Simulation summary

NbV2In3 (space group C2/m) by LDA -> formation energy per atom 0.18 eV/atom
ZrRhNiCu (space group Pmmm) by HSEsol -> K<sub>0</sub> 198 GPa
ordered In<sub>0.25</sub>Ga<sub>0.75</sub>As<sub>0.5</sub>Sb<sub>0.25</sub>P<sub>0.25</sub> (space group Pm, No. 6) by PBEsol (remark: without LO-TO splitting) -> highest Γ-point phonon frequency 317 cm^-1
ordered CsO<sub>4</sub>I<sub>0.5</sub>Br<sub>0.5</sub> (space group I-4m2, No. 119), (001) biaxial strain, ε = +0.5% by r²SCAN -> calculated E<sub>gap</sub> 3.34 eV
AlHf<sub>2</sub> (space group Amm2, No. 38) by r²SCAN -> volume 20.2 Å3/atom
TiAuGa (space group F-43m), on the lattice of HfAuGa by LDA -> calculated minimum direct band gap 0.774 eV
In4P2BiSb (space group P-4m2) by PET-OMAD-S (machine-learned potential) -> formation energy per atom -0.05 eV/atom
dimagnesium silicide (Mg<sub>2</sub>Si) (space group P-62m, No. 189) by HSE06 (remark: doubtful: it includes the strain energy of another functional's geometry) -> formation energy per atom -0.11 eV/atom [measured: Mg2Si (Fm-3m): formation enthalpy -67 kJ/mol, or -0.23 eV/atom]
HfNbZn2 (space group Fm-3m) by r²SCAN -> average DOS within approximately ±0.2 eV of the Fermi level 0.950 states/eV per atom, mean magnitude of the group velocity on the Fermi surface 2.633 10⁵ m/s, direction-averaged Drude plasma frequency 3.794 eV, mean ρ<sub>0</sub> × λ over crystal directions 11.00 10⁻¹⁶ Ω m²
AgRuTi<sub>4</sub> (space group P4/mmm, No. 123) by HSE03 (remark: without LO-TO splitting) -> highest Γ-point phonon frequency 347 cm^-1
Pd3In (space group Pmmn) by PBEsol -> lowest ω<sub>opt</sub>(Γ) (< 0 if imaginary) 71.16 cm^-1
TiNbC (space group Pmmn, No. 59) by r²SCAN -> theoretical density 6.232 g/cm3, average nearest-neighbor distance 2.133 Å, a-axis lattice constant 3.089 Å, lattice parameter b 4.253 Å, lattice parameter c 6.198 Å, ⟨d<sub>NN</sub>⟩ (Nb site, 2-fold coordination) 2.163 Å
ordered Cd<sub>0.4</sub>Hg<sub>0.6</sub>S<sub>0.6</sub>Se<sub>0.4</sub> (space group Imm2, No. 44) by PBEsol -> volume 26.4 Å3/atom
Al<sub>2</sub>CuCo (space group Cmme, No. 67) by PBEsol -> Debye temperature from elastic constants 565.4 K
MgPbSeTe (space group R3m, No. 160) by PET-OMAD-S (machine-learned potential) -> volume 26.9 Å3/atom
Ga<sub>4</sub>InCd (space group I-4m2, No. 119) by HSE06 -> average DOS within approximately ±0.4 eV of the Fermi level 0.348 states/eV per atom
Pb4CdTe5 (space group Immm) by r²SCAN -> volume 33.5 Å3/atom
ordered Hg<sub>0.4</sub>Mg<sub>0.6</sub>S (space group R3m, No. 160) by HSE06 -> formation energy per atom -1.04 eV/atom
CoGe2 (space group Cmce), +0.75% biaxial strain in the (001) plane by r²SCAN (remark: without LO-TO splitting) -> highest Γ-point phonon frequency 287 cm^-1
Cd4SnS5 (space group I4/mmm) by r²SCAN -> volume 21.1 Å3/atom
PtNiBr<sub>6</sub> (space group R-3, No. 148) by r²SCAN (remark: not the ground state) -> maximum site-projected spin moment 1.473 Bohr magnetons
Pt<sub>2</sub>RuSc<sub>3</sub> (space group P4/mmm, No. 123) by vdW-DF2 -> formation energy per atom -1.15 eV/atom
L12 Rh<sub>3</sub>Ti, [111] axis strained uniaxially by +3% by PET-MAD-S 1.6 (machine-learned potential) -> E<sub>strained</sub> − E<sub>unstrained</sub> 14.26 meV atom⁻¹, uniaxial stress (+ tensile, − compressive) 10.58 GPa
TaSi<sub>4</sub>C<sub>5</sub> (space group P3m1, No. 156) by vdW-DF-cx -> average DOS within approximately ±0.2 eV of the Fermi level 0.284 states/eV per atom
Ta2MoZn (space group P4/mmm) by HSE06 -> volume 16.4 Å3/atom
Rh2Ni2Mg3In (space group Fmmm), -1.5% biaxial strain in the (100) plane by PBEsol -> average DOS within approximately ±0.2 eV of the Fermi level 0.249 states/eV per atom, E<sub>strained</sub> − E<sub>unstrained</sub> 3.568 meV atom⁻¹, mean biaxial stress (tension positive) -2.575 GPa
In<sub>4</sub>NPAs<sub>2</sub> (space group Amm2, No. 38) by HISS -> volume 23.6 Å3/atom
NaLiBe2As2 (space group P-3m1) by WC -> hole effective mass (harmonic mean over directions) 0.353 mₑ
3R-silver aluminium oxide by SG4 -> lowest ω<sub>opt</sub>(Γ) (< 0 if imaginary) 96.12 cm^-1, mean clamped-ion dielectric constant 5.993, mean long-wavelength refractive index 2.448, birefringence (n<sub>e</sub> − n<sub>o</sub>) -0.170
CuCrTe<sub>4</sub> (space group P2/m, No. 10) by PBEsol -> net spin moment 0.42 μB per atom
ordered Sn<sub>0.5</sub>Si<sub>2.5</sub>N<sub>4</sub> (space group Pm, No. 6) by LDA (remark: doubtful: it includes the strain energy of another functional's geometry) -> ΔE<sub>mix</sub> vs. P63/m Si<sub>3</sub>N<sub>4</sub> and P63/m Sn<sub>3</sub>N<sub>4</sub> 89.68 meV atom⁻¹
CsNaS (space group R-3m) by PET-OMAD-S (machine-learned potential) (remark: without LO-TO splitting) -> highest Γ-point phonon frequency 224 cm^-1